DFT results

formula  symmetry  case  functional  remark  result  lab value
Ga2ZnIr2Co2Fe  P4/mmm  2/2 superlattice  PBEsol+DMFT  -  long-time d-shell moment in the paramagnet (maximum over sites) 2.688 μB; max. d-shell μ_inst 2.874 μB  -
GaRhMo3V3  R3  1/1 superlattice  DFT (r2SCAN)  -  formation enthalpy -0.21 eV atom⁻¹  -
Pt3Nb  I4/mmm  -  hybrid DFT (HSE06)  -  calculated bandgap energy 0.00 eV  -
V2HfP  Cmcm  -  r²SCAN-L  doubtful: it includes the strain energy of another functional's geometry  formation enthalpy -0.79 eV atom⁻¹  -
hexagonal SnTi3  -  -  SCAN  -  volume 17.7 Å³/atom  -
GaMgTi  P63/mmc  -  WC  -  density of states within about 0.4 eV of the Fermi energy 0.697 states/eV per atom  -
SrAgAu4  P-6m2  -  DFT (PBEsol)  -  formation enthalpy -0.41 eV atom⁻¹  -
RuCoFeGe  P3m1  3/3 superlattice  DFT (PBEsol)  -  calculated bandgap energy 0.00 eV  -
Sn3Se  Pmm2  -  DFT (PBEsol)  -  density of states within about 0.4 eV of the Fermi energy 0.448 states/eV per atom  -
PtAlMo6  Pm-3  1/1 superlattice  DFT (r2SCAN)  -  calculated bandgap energy 0.00 eV  -
Pt2Mo-type Ni2V  Immm  -  DFT (PBEsol)  -  volume 11.0 Å³/atom  volume = 11.57 Å³/atom (diffraction)
Ni2TiSc3  P4/mmm  -  DFT (PBEsol)  -  density of states within about 0.4 eV of the Fermi energy 1.036 states/eV per atom  -
Ba8PbGeP2  P4/mmm  2 + 2 superlattice  PET-OMat-S (machine-learned potential)  -  volume 42.9 Å³/atom  -
CuSiAsTe  R3m  -  hybrid DFT (HSE06)  -  density of states within about 0.4 eV of the Fermi energy 0.179 states/eV per atom  -
RuFeV2Ta4  P4/mmm  2/2 superlattice  DFT (r2SCAN)  doubtful  magnetization M 0.00 μ_B/atom  -
SnGeO4  I-4m2  -  hybrid DFT (HSE06)  -  directional harmonic mean hole mass ⟨1/m_h*⟩⁻¹ 2.834 m_0  -
VWIr4  P2/c  2 + 2 superlattice  hybrid DFT (HSE06)  -  formation enthalpy -0.36 eV atom⁻¹  -
Cu3CoCd2Mg2  P4/mmm  2/2 superlattice  DFT (PBEsol)  -  density of states within about 0.4 eV of the Fermi energy 0.501 states/eV per atom; DOS spin polarization near E_F -29.31 %; spin-orbit-induced magnetic anisotropy energy (positive for an easy axis) 0.010 meV/atom; magnetocrystalline anisotropy energy density (positive for an easy axis) 0.105 MJ/m³; orbital moment of the most magnetic element 0.114 μB; VRH shear modulus G 33.56 GPa  -
EuCaMgPAs  Cmc21  -  MACE-MPA-0 (machine-learned potential)  -  formation enthalpy -1.08 eV atom⁻¹  -
Co2NiFeZr8  P422  1/1 superlattice  MACE-MPA-0 (machine-learned potential)  -  bulk modulus 119 GPa  -
Pt2TiSc3  P4/mmm  -  hybrid DFT (HSE06)  -  formation enthalpy -0.87 eV atom⁻¹  -
Ni3GaTe2  -  sheet, two layers, turned 180°, Te over Te  PBEsol+DMFT  -  calculated bandgap energy 0.00 eV  -
Cd2K2TlRbO4  P4mm  1/1 superlattice  hybrid DFT (HSE06)  -  theoretical density 4.722 g/cm^3; nearest-neighbor distance averaged over all atoms 2.237 Å; a 4.065 Å; unit-cell edge length c 13.98 Å; avg. distance from Rb to its 5 NNs 2.884 Å; avg. distance from Tl to its 5 NNs 2.816 Å  -
W3Mo3Ge2  R-3  2/2 superlattice  DFT (r2SCAN)  -  density of states within about 0.4 eV of the Fermi energy 0.458 states/eV per atom  -
V10PtRh  Pmma  2 + 2 superlattice  hybrid DFT (HSE06)  -  density of states within about 0.4 eV of the Fermi energy 0.529 states/eV per atom  -
SiGeO4  P21  4/4 superlattice  DFT (PBEsol)  -  volume 14.8 Å³/atom  -
SnAsSe3  -  free-standing 2D crystal, double layer, interlayer rotation 180°, Se over a subsurface Se site  r²SCAN+D3(BJ)  -  work function φ 5.12 eV  -
Al4Pt3Ni3Co2  Pm  1/1 superlattice  OFR2  -  density of states within about 0.4 eV of the Fermi energy 0.732 states/eV per atom; DOS spin polarization near E_F -27.18 %; largest single-site spin moment (m_max) 1.272 μB  -
Y10CP  R-3m  1/1 superlattice  SevenNet-0 (machine-learned potential)  -  volume 28.9 Å³/atom  -
PtSnO  Pca21  -  DFT (r2SCAN)  -  formation enthalpy -0.76 eV atom⁻¹  -
Al3CuRh2Pt2  Pmmm  1/1 superlattice  DFT (r2SCAN)  -  density of states within about 0.4 eV of the Fermi energy 0.269 states/eV per atom  -
W2MnMgO8  P-1  2/2 superlattice  hybrid DFT (HSE06)  not the ground state  volume 11.3 Å³/atom  -